DFT results

1. GaAlN2 [P4/nmm], at 2.5 GPa: SCAN0 calculated lowest direct band-gap energy E_dir 4.863 eV
2. WAlO4 [C2/m], ε_biax = -0.5% in the (010) plane: PET-OMat-S+D3(BJ) (machine-learned potential) (remark: doubtful; without LO-TO splitting) top zone-centre optical mode 849 1/cm
3. AlBN2 [P-4m2]: SCAN atomic volume 8 Å³ per atom
4. Cs2Pt3Se4 [Fmmm]: DFT-PBEsol lowest zone-center optical phonon frequency (negative if imaginary) 43.78 1/cm
5. NaAg3SiSe4 [P-43m], constrained to the NaAg3TiSe4 lattice: DFT-HSE06 calculated band gap E_g 1.4 eV
6. ScIn3O6 [R3], on the lattice of YIn3O6: DD-RSH-CAM calculated lowest direct band-gap energy E_dir 4.424 eV
7. SrZrF6 [Fm-3m]: DFT (LDA) lowest zone-center optical phonon frequency (negative if imaginary) -29.32 1/cm
8. Ti2Ir [I4/mcm]: PET-MAD-S 1.6 (machine-learned potential) atomic volume 17 Å³ per atom
9. Hg2Zn3S4Se [R3m]: PET-OMat-S (machine-learned potential) atomic volume 23 Å³ per atom
10. m-lanthanum niobate: PET-OMAD-S (machine-learned potential) atomic volume 14 Å³ per atom; vs observed: volume = 13.85 Å³/atom (diffraction)
11. Rb4TlBr5 [I4]: DFT-r2SCAN Hill shear modulus 6.96 GPa, aggregate Young's modulus Y (VRH) 18.09 GPa, C11 32.02 GPa, C12 8.81 GPa, C13 4.33 GPa, C33 36.38 GPa
12. Si2CGe [P-4m2], uniaxial strain ε = -1% along [100]: DFT-PBEsol density of electronic states g(E) within roughly 0.2 eV on either side of the Fermi level 0.135 states/eV per atom, E_strained − E_unstrained 0.429 meV atom⁻¹, uniaxial normal stress (compression negative) -0.916 GPa